Calculated properties

Crystal	Space group	Case	experiment	Method	Result
ReSTe	F-43m, cubic	-	volume 21.19 Å³/atom (diffraction)	PBEsol	mean atomic volume 20.9 Å3/atom
FeCoPd	Imm2	neutral Pd-on-Co antisite, 27-atom cell, from the pure elements	-	PET-OMat-S (machine-learned potential)	formation energy E_f -0.20 eV
Ga2AlTl3Zn3O12	Cm, monoclinic	-	-	PBE	mean atomic volume 12.6 Å3/atom
shandite-type Pb2Pd3S2	-	neutral vacancy on the Pd sublattice, 28-site supercell, all Δμ = 0 relative to the elemental phases	-	PBEsol	formation energy E_f 0.59 eV